First-principles data

- Ag$_2$BaS$_2$ [I4$_1$/amd, no. 141]: PET-OMat-S (machine-learned potential) (remark: without LO-TO splitting) maximum zone-center phonon frequency (no LO-TO splitting) 323 cm-1
- BaMg$_2$N$_2$ [P$\bar{3}$m1, no. 164], under 12 GPa pressure: DFT-r2SCAN (remark: without LO-TO splitting) maximum zone-center phonon frequency (no LO-TO splitting) 553 cm-1
- C$_5$Zr$_6$ [C2/m, no. 12]: DFT-r2SCAN (remark: without LO-TO splitting) maximum zone-center phonon frequency (no LO-TO splitting) 640 cm-1
- ZrNiGe [P63mc]: PET-OMat-S (machine-learned potential) (remark: without LO-TO splitting) maximum zone-center phonon frequency (no LO-TO splitting) 251 cm-1
- Ca2Rh3Li [R-3m]: DFT-PBEsol (remark: without LO-TO splitting) maximum zone-center phonon frequency (no LO-TO splitting) 440 cm-1
- Al$_2$GaN$_6$Sc$_3$ [P3m1, no. 156]: DFT-r2SCAN (remark: without LO-TO splitting) maximum zone-center phonon frequency (no LO-TO splitting) 797 cm-1
- Al$_4$GeO$_{10}$Ti [Amm2, no. 38]: DFT-PBEsol (remark: without LO-TO splitting) maximum zone-center phonon frequency (no LO-TO splitting) 876 cm-1
- HgS$_3$SnTe$_2$Zn$_3$ [Cm, no. 8]: DFT-PBEsol (remark: without LO-TO splitting) maximum zone-center phonon frequency (no LO-TO splitting) 318 cm-1
- Sn$_2$Te$_6$Zr [R$\bar{3}$, no. 148]: r2SCAN+D3(BJ) (remark: without LO-TO splitting) maximum zone-center phonon frequency (no LO-TO splitting) 193 cm-1
- SrSnF6 [R-3]: SOGGA11 (remark: doubtful; without LO-TO splitting) maximum zone-center phonon frequency (no LO-TO splitting) 523 cm-1
- PdPt$_3$ [I4/mmm, no. 139], biaxially strained by +3% in the (001) plane: EAM (force field) (remark: without LO-TO splitting) maximum zone-center phonon frequency (no LO-TO splitting) 177 cm-1
- Cl$_6$In$_2$LaRb [R3, no. 146]: DFT-PBEsol (remark: without LO-TO splitting) maximum zone-center phonon frequency (no LO-TO splitting) 240 cm-1
- Pd$_3$Si [Pm$\bar{3}$m, no. 221], keeping the Ni$_3$Si lattice: DFT-HSE06 (remark: without LO-TO splitting) maximum zone-center phonon frequency (no LO-TO splitting) 446 cm-1
- spinel In$_2$MgSe$_4$: DFT-r2SCAN (remark: without LO-TO splitting) maximum zone-center phonon frequency (no LO-TO splitting) 258 cm-1
- Hf4NiCu [P4/mmm]: DFT-PBEsol (remark: without LO-TO splitting) maximum zone-center phonon frequency (no LO-TO splitting) 170 cm-1
- BeTe$_3$Zn$_2$ [P3m1, no. 156], under 1.5 GPa pressure: LDA+U (remark: without LO-TO splitting) maximum zone-center phonon frequency (no LO-TO splitting) 489 cm-1
- GaLaO$_2$S [P4mm, no. 99]: SevenNet-l3i5+D3(BJ) (machine-learned potential) (remark: without LO-TO splitting) maximum zone-center phonon frequency (no LO-TO splitting) 453 cm-1
- Eu$_3$InO [Pm$\bar{3}$m, no. 221]: SevenNet-0 (machine-learned potential) (remark: without LO-TO splitting) maximum zone-center phonon frequency (no LO-TO splitting) 108 cm-1
- Cd$_3$MgS$_2$Se$_2$ [R3m, no. 160], biaxially strained by +1% in the (0001) plane: DFT-PBEsol (remark: without LO-TO splitting) maximum zone-center phonon frequency (no LO-TO splitting) 292 cm-1
- BCT-OZn: SOGGA (remark: without LO-TO splitting) maximum zone-center phonon frequency (no LO-TO splitting) 573 cm-1 [measured: OZn (P63mc): highest zone-centre phonon = 551.7 cm⁻¹ (single crystal, 10 K, inelastic neutron scattering)]
- ClLiO$_2$ [Cmcm, no. 63]: BEEF-vdW (remark: without LO-TO splitting) maximum zone-center phonon frequency (no LO-TO splitting) 794 cm-1
- Pb$_2$Si$_3$Sn$_3$ [P3m1, no. 156], biaxially strained by -0.5% in the (10$\bar{1}$0) plane: DFT-r2SCAN (remark: without LO-TO splitting) maximum zone-center phonon frequency (no LO-TO splitting) 332 cm-1
- ClF$_3$PdRb$_2$ [Amm2, no. 38], keeping the K$_2$PdF$_3$Cl lattice: DFT-r2SCAN (remark: without LO-TO splitting) maximum zone-center phonon frequency (no LO-TO splitting) 527 cm-1
- Ga5P3As2 [Imm2]: GFN1-xTB (tight binding) (remark: without LO-TO splitting) maximum zone-center phonon frequency (no LO-TO splitting) 331 cm-1